DFT results

Formula; Space group; Case; experimental value; Theory; Result
Ga2PSb; No. 115; -1.2% (001) biaxial strain; -; DFT (PBE); "length of lattice vector a 4.088 Å; c lattice constant 5.935 Å; calculated density 4.891 g/cm3; mean nearest-neighbour (NN) spacing 2.483 Å; shortest Sb–neighbor distance in the first coordination shell 2.622 Å; maximum first-shell Sb–neighbour separation r_max 2.622 Å"
Au3In3N2Bi2; No. 99; -; -; DFT (PBEsol); "length of lattice vector a 4.372 Å; c lattice constant 10.81 Å; calculated density 11.10 g/cm3; mean nearest-neighbour (NN) spacing 2.401 Å"
Mg2VIr5C2 (magnesium vanadium iridium carbide); No. 127; -; -; DFT (PBE); "length of lattice vector a 9.477 Å; c lattice constant 2.927 Å"
Ga4TeSe3; No. 164; P-3m1 ordering, 17% unlike pairs; -; r²SCAN+D3(BJ); "length of lattice vector a 3.837 Å; c lattice constant 32.56 Å; calculated density 5.148 g/cm3; mean nearest-neighbour (NN) spacing 2.470 Å"
YGa2Al3N6 (yttrium gallium aluminum nitride); No. 156; +2% (11-20) biaxial strain; -; DFT (PBE); "length of lattice vector a 3.292 Å; c lattice constant 16.25 Å; calculated density 4.352 g/cm3; mean nearest-neighbour (NN) spacing 1.968 Å; shortest Ga–neighbor distance in the first coordination shell 1.993 Å; maximum first-shell Ga–neighbour separation r_max 2.019 Å"
W3MoSi8 (tungsten molybdenum silicide); No. 12; under 4 GPa pressure; -; DFT (PBEsol); "length of lattice vector a 12.33 Å; lattice parameter b 3.183 Å; c lattice constant 8.415 Å; calculated density 9.166 g/cm3; mean nearest-neighbour (NN) spacing 2.584 Å; shortest W–neighbor distance in the first coordination shell 2.595 Å"
BaSrHf2O6 (barium strontium hafnium oxide); No. 38; -1% (001) biaxial strain; -; DFT-LDA; "length of lattice vector a 8.097 Å; lattice parameter b 5.726 Å; c lattice constant 5.825 Å; calculated density 8.335 g/cm3; mean nearest-neighbour (NN) spacing 2.191 Å; shortest Sr–neighbor distance in the first coordination shell 2.834 Å"
Cd5HgSe6; P-3m1; at 2 GPa; -; DFT (PBEsol); "length of lattice vector a 3.940 Å; c lattice constant 19.43 Å; calculated density 7.861 g/cm3; mean nearest-neighbour (NN) spacing 2.788 Å; shortest Se–neighbor distance in the first coordination shell 2.782 Å; maximum first-shell Se–neighbour separation r_max 2.822 Å"
Tb3Bi3V2O14 (terbium bismuth vanadium oxide); No. 166; -; -; PBE+U; "length of lattice vector a 7.308 Å; c lattice constant 19.63 Å"
intermetallic ScTaMo2; No. 10; +1% (001) biaxial strain; -; DFT (PBE); "length of lattice vector a 2.866 Å; lattice parameter b 4.524 Å; c lattice constant 5.506 Å; calculated density 9.825 g/cm3; mean nearest-neighbour (NN) spacing 2.782 Å; shortest Ta–neighbor distance in the first coordination shell 2.769 Å"
CdGeN2 (cadmium germanium nitride); No. 156; +2% (0001) biaxial strain; -; DFT (PBE); "length of lattice vector a 3.393 Å; c lattice constant 5.763 Å; calculated density 6.155 g/cm3; mean nearest-neighbour (NN) spacing 1.963 Å; perpendicular strain ε_⊥ along the (0001) normal -1.059 %"
NbW5; Cmmm; at 3 GPa; -; DFT (PBEsol); "length of lattice vector a 3.158 Å; lattice parameter b 4.469 Å; c lattice constant 13.43 Å; calculated density 17.73 g/cm3; mean nearest-neighbour (NN) spacing 2.718 Å"
intermetallic MnFePtNi; No. 47; +2.4% uniaxial strain parallel to [100]; -; DFT (PBE); "length of lattice vector a 3.747 Å; lattice parameter b 3.731 Å; c lattice constant 3.761 Å; calculated density 11.52 g/cm3; mean nearest-neighbour (NN) spacing 2.644 Å; shortest Mn–neighbor distance in the first coordination shell 2.644 Å"
Zn2Cr2SiO7; No. 113; -; -; PBE+U; "length of lattice vector a 7.906 Å; c lattice constant 5.166 Å"
Mo3CrS4Se4; P3m1; -0.8% uniaxial strain along [11-20]; -; rVV10; "length of lattice vector a 3.257 Å; c lattice constant 25.44 Å; calculated density 5.599 g/cm3; mean nearest-neighbour (NN) spacing 2.461 Å; shortest Mo–neighbor distance in the first coordination shell 2.432 Å; maximum first-shell Mo–neighbour separation r_max 2.561 Å"
Sr4As2O; I4/mmm; +1.5% uniaxial strain along [110]; unstrained Sr4As2O (I4/mmm): a = 4.831 Å; DFT (PBEsol); "length of lattice vector a 4.843 Å; c lattice constant 16.16 Å; calculated density 4.525 g/cm3; mean nearest-neighbour (NN) spacing 2.720 Å; shortest Sr–neighbor distance in the first coordination shell 2.421 Å; maximum first-shell Sr–neighbour separation r_max 3.090 Å"
CaCo2O4 (calcium cobalt oxide); No. 63; -; -; DFT-LDA; "length of lattice vector a 2.896 Å; lattice parameter b 9.329 Å; c lattice constant 9.346 Å; calculated density 5.837 g/cm3; mean nearest-neighbour (NN) spacing 1.921 Å; shortest Co–neighbor distance in the first coordination shell 1.835 Å"
WVO4 (tungsten vanadium oxide); No. 14; spin polarisation off; -; DFT (PBE); "length of lattice vector a 5.538 Å; lattice parameter b 4.808 Å; c lattice constant 5.556 Å; calculated density 7.764 g/cm3; mean nearest-neighbour (NN) spacing 1.968 Å"
Sr2PbTiO6; P4mm; -; -; DFT (PBE); "length of lattice vector a 3.913 Å; c lattice constant 9.851 Å; calculated density 5.793 g/cm3; mean nearest-neighbour (NN) spacing 2.103 Å; shortest Sr–neighbor distance in the first coordination shell 2.521 Å"
TiVO4; I-4m2; +1.2% biaxial strain in the (001) plane; -; DFT (PBE); "length of lattice vector a 3.817 Å; c lattice constant 9.404 Å; calculated density 3.947 g/cm3; mean nearest-neighbour (NN) spacing 1.942 Å; shortest O–neighbor distance in the first coordination shell 1.939 Å; maximum first-shell O–neighbour separation r_max 2.009 Å"
β-lithium phosphate; No. 31; +2.4% uniaxial strain parallel to [001]; "Li3PO4 (Pmn21): a = 6.115, b = 5.239, c = 4.855 Å (diffraction, on the paper's own axes); unstrained Li3PO4 (lithiophosphate, Pmn21): density = 2.46 g/cm³ (measured specific gravity)"; DFT (PBE); "length of lattice vector a 6.112 Å; lattice parameter b 5.257 Å; c lattice constant 5.016 Å; calculated density 2.386 g/cm3; mean nearest-neighbour (NN) spacing 1.712 Å; shortest Li–neighbor distance in the first coordination shell 1.949 Å"
normal spinel magnesium orthotitanate; No. 227; under 10 GPa pressure; "Mg2TiO4 (Fd-3m) at ambient pressure: density = 3.53 g/cm³ (298 K); Mg2TiO4 (inverse spinel, Fd-3m) at ambient pressure: a = 8.445 Å"; DFT (PBEsol); "length of lattice vector a 8.226 Å; calculated density 3.830 g/cm3; mean nearest-neighbour (NN) spacing 1.879 Å; shortest O–neighbor distance in the first coordination shell 1.816 Å; maximum first-shell O–neighbour separation r_max 1.816 Å; dilatation ΔV/V -5.405 %"
VCoNiSi6 (vanadium cobalt nickel silicide); No. 107; +2% (001) biaxial strain; -; DFT (PBE); "length of lattice vector a 3.696 Å; c lattice constant 18.46 Å; calculated density 4.439 g/cm3; mean nearest-neighbour (NN) spacing 2.348 Å; shortest Ni–neighbor distance in the first coordination shell 2.340 Å; maximum first-shell Ni–neighbour separation r_max 2.354 Å"
SnGe2Si5; No. 156; under 4 GPa pressure; -; r2SCAN meta-GGA; "length of lattice vector a 3.904 Å; c lattice constant 12.93 Å; calculated density 3.935 g/cm3; mean nearest-neighbour (NN) spacing 2.373 Å; shortest Si–neighbor distance in the first coordination shell 2.325 Å; maximum first-shell Si–neighbour separation r_max 2.558 Å"